DFT results

DFT-r2SCAN predicts that a (102)-oriented chalcopyrite SnCdP2 surface has a surface energy of 0.73 J/m2.
r2SCAN+U, at the ground state's structure predicts that Al2YBO6 (P2_1/c) has an estimated depth of Ce³⁺'s 5d level below the conduction band of 0.89 eV.
DFT-r2SCAN gives L12 Ni3Mn (Pm-3m) a volume of 11.2 Å³/atom. Experiment gives Ni3Mn (Pm-3m) a volume of 11.60 Å³/atom (diffraction).
r2SCAN+rVV10 predicts that Tl2AlB3O9 (C2/c) has a formation energy of -2.17 eV/atom.